According to DFT-PBEsol, Sr<sub>2</sub>GaP<sub>2</sub>O<sub>8</sub>F<sub>2</sub> [No. 14] (+0.75% biaxial strain in the (001) plane) has a volume per atom of 13 Å^3/atom. According to DFT-PBEsol, TiNbF<sub>6</sub> [No. 225] (remark: doubtful) has a volume per atom of 16 Å^3/atom. At the DFT-PBEsol level, V5Mn4Cu [P4/mmm] shows a volume per atom of 12 Å^3/atom. At the DFT-PBEsol level, CoNi<sub>3</sub>Cu<sub>4</sub> [No. 115] shows a volume per atom of 11 Å^3/atom. According to DFT (r2SCAN), CoPtCu5 [R3m] (+1.2% biaxial strain in the (0001) plane) has a volume per atom of 12 Å^3/atom. According to DFT (r2SCAN), LiIrSn2O6 [R3] has a volume per atom of 11 Å^3/atom. At the DFT (LDA) level, W<sub>2</sub>RuPt [No. 123] shows a volume per atom of 14 Å^3/atom. According to DFT (r2SCAN), V<sub>5</sub>CrFe<sub>4</sub> [No. 123] (remark: doubtful) has a volume per atom of 13 Å^3/atom. According to PET-MAD-S 1.6 (machine-learned potential), hexagonal MoP (+2% biaxial strain in the (11-20) plane) has a volume per atom of 15 Å^3/atom. When unstrained MoP (P-6m2) is measured, the volume is 14.35 Å³/atom (diffraction). At the DFT-PBEsol level, Y<sub>2</sub>ScAlO<sub>6</sub> [No. 148] (-0.8% uniaxial strain along [0001]) shows a volume per atom of 11 Å^3/atom. According to rVV10, C<sub>2</sub>H<sub>10</sub>N<sub>2</sub>S<sub>5</sub> [No. 18] has a volume per atom of 13 Å^3/atom. At the hybrid DFT (HSE06) level, Mg<sub>4</sub>IrPtAl<sub>2</sub> [No. 187] shows a volume per atom of 18 Å^3/atom. At the HSEsol level, Pt<sub>4</sub>MgGa<sub>5</sub> [No. 8] shows a volume per atom of 16 Å^3/atom. At the r2SCAN+D3(BJ) level, CO2 [Pnma] (at 2 GPa) shows a volume per atom of 12 Å^3/atom. Measurements on CO2 (Pa-3) at ambient pressure find a volume of 14.82 Å³/atom (150 K, diffraction). According to hybrid DFT (HSE06), AgBC4N4 [P-43m] (+1.6% uniaxial strain along [001]) has a volume per atom of 19 Å^3/atom. At the DFT-PBEsol level, Nb<sub>2</sub>Pd<sub>7</sub> [No. 12] (remark: doubtful: it relaxed to a cell whose proportions differ from the given one's by over 8%) shows a volume per atom of 15 Å^3/atom. According to AM05, Si [No. 136] has a volume per atom of 23 Å^3/atom. In the lab, Si (Fd-3m) shows a volume of 20.02 Å³/atom (diffraction). At the DFT (r2SCAN) level, MgVN<sub>2</sub> [No. 194] shows a volume per atom of 9 Å^3/atom. According to r2SCAN+D3(BJ)-ATM, C6H11AuCl2S3 [P212121] (+2% uniaxial strain along [001]) has a volume per atom of 12 Å^3/atom. In the lab, unstrained C6H11AuCl2S3 (P212121) shows a volume of 12.47 Å³/atom (173 K, diffraction). At the DFT (r2SCAN) level, Fe4Ni3Mn [Pmmm] (remark: doubtful) shows a volume per atom of 12 Å^3/atom. At the N12 level, ordered Ga<sub>0.75</sub>Al<sub>0.25</sub>As<sub>0.75</sub>Sb<sub>0.25</sub> [No. 160] shows a volume per atom of 24 Å^3/atom. According to MS-PBEl, ScAgSe<sub>2</sub> [No. 156] has a volume per atom of 24 Å^3/atom. According to DFT-PBEsol, Co<sub>4</sub>RhVS<sub>8</sub> [No. 160] has a volume per atom of 15 Å^3/atom. According to rev-vdW-DF2, HfS<sub>3</sub> [No. 11] has a volume per atom of 20 Å^3/atom.